Computed values

According to PBEsol, In3Cu3Sn2 (Pmm2) has a ΔHf of 0.15 eV/atom. According to LDA, GeSc2Te4 (Cccm) has a ΔHf of -0.81 eV/atom. At the PBEsol level, Co6Rh (Cmcm) shows a ΔHf of 0.29 eV/atom. At the PBEsol level, Mg3ZnO4 (Cmmm) shows a ΔHf of -2.43 eV/atom. At the PBE+D3(BJ) level, zinc-blende ZnTe shows a ΔHf of -0.38 eV/atom. In the lab, it shows a formation enthalpy of -119.2 kJ/mol (experimental value from handbooks). According to SevenNet-l3i5 (machine-learned potential), Sc4AlInN6 (C2/m) has a ΔHf of -1.40 eV/atom. According to revPBE+D3, Zn2CdTe3 (C2221) has a ΔHf of -0.31 eV/atom. According to r2SCAN, a sheet of Ta3SnS8 (remark: doubtful: it includes the strain energy of another functional's geometry) has a ΔHf of -0.94 eV/atom. According to WC, cubic germanium telluride (Fm-3m) has a ΔHf of -0.09 eV/atom. Measurements on GeTe (R3m) find a formation enthalpy of -7.8 kcal/mol (298 K). At the PBE level, Na2Ta2P3Cl3 (Amm2) shows a ΔHf of -0.53 eV/atom. According to MACE-MPA-0 (machine-learned potential), Ta3Ru2Rh2Co5 (Pmm2) has a ΔHf of -0.29 eV/atom. At the PBE+U level, Fe2Ru2Cs2O7 (P-1) shows a ΔHf of -1.33 eV/atom. At the WC level, Ru3IrO8 (Cmmm) (remark: doubtful: it includes the strain energy of another functional's geometry) shows a ΔHf of -1.06 eV/atom. At the optB88-vdW level, GaCu2Ag (F-43m) shows a ΔHf of 0.07 eV/atom. According to PBE, ZrHf (P-6m2) (remark: doubtful: it includes the strain energy of another functional's geometry) has a ΔHf of 0.01 eV/atom. According to optB88-vdW, Pb4Na9 (Cmcm) (remark: doubtful: it includes the strain energy of another functional's geometry) has a ΔHf of -0.20 eV/atom. In the lab, Pb4Na9 (P63/mmc) shows a formation enthalpy of -272 kJ/mol, or -0.217 eV/atom (298 K).